Simulation summary

According to r2SCAN, TlMgCsTe<sub>2</sub> (space group C2/m) has a formation energy per atom of -0.96 eV atom⁻¹. According to HSE06, a Cu<sub>4</sub>NiCo(010) slab (space group Cm) (3.7 Å thin film) (remark: doubtful) has an E<sub>vac</sub> − E<sub>F</sub> of 4.24 eV. According to HSE06, Hf<sub>4</sub>Cu<sub>4</sub>Ge<sub>2</sub>Si<sub>2</sub>BiSb<sub>3</sub> (space group Fmm2) (remark: doubtful: it includes the strain energy of another functional's geometry) has a formation energy per atom of -0.35 eV atom⁻¹. According to r2SCAN, Rh at the W position in WP<sub>2</sub> (space group C2/m) (1 out of 12) has a substitutional energy of 0.33 eV. According to TM, NaBaBO3 (space group C2/m) has a calculated largest energy gap near the Fermi level of 3.703 eV and a calculated occupied-unoccupied gap of 3.703 eV. According to r2SCAN, an ordered Cd<sub>0.25</sub>Zn<sub>0.75</sub>S(010) slab (space group Pmn2<sub>1</sub>) (13.4 Å thin film) has a calculated E<sub>g</sub> of 2.01 eV. In experiments on Cd0.25Zn0.75S (alloy, P63mc), the band gap is 3.2 eV (film, optical absorption). According to r²SCAN+SOC, an Ag<sub>5</sub>Au<sub>6</sub>Ge(001) slab (space group Immm) (6.1 Å thin film) (remark: doubtful: it includes the strain energy of another functional's geometry) has a surface energy of 1.08 J/m2. At the PBEsol level, Be at the Ga position in hexagonal GaYO<sub>3</sub> (space group P6<sub>3</sub>cm) (1 out of 6) shows a net spin magnetization integrated over the cell of 1 μ_B and a highest spin magnetic moment among all atomic sites of 0.232 μ_B. According to r2SCAN, As at the O position in CdRb<sub>2</sub>Se<sub>2</sub>O<sub>6</sub> (space group R-3m) (1 out of 24) has a calculated largest energy gap near the Fermi level of 2.066 eV and a calculated occupied-unoccupied gap of 0.948 eV. As measured, undoped CdRb2Se2O6 (R-3m) has a band gap of 4.75 eV (powder, UV-vis diffuse reflectance). According to PBEsol, Pd at the Ni position in NiZr<sub>2</sub>Ge<sub>2</sub> (space group C2/m) (1 out of 6) has an average DOS within approximately ±0.4 eV of the Fermi level of 0.523 states/eV per atom. According to r2SCAN, In<sub>8</sub>Se (space group I4/mmm) has a mean atomic volume of 26.5 A^3/atom. At the r2SCAN level, Mn<sub>5</sub>WTi<sub>4</sub> (space group P4/mmm) (remark: doubtful) shows a calculated E<sub>g</sub> of 0.00 eV.